First-principles data

Formula	Case	Theory	Volume [Å³ per atom]	experimental value
EuGe2-type barium silicide	biaxially strained by -1.5% in the (10-10) plane	PBEsol	23.9	unstrained BaSi2 (P-3m1): volume 25.20 Å³/atom (diffraction)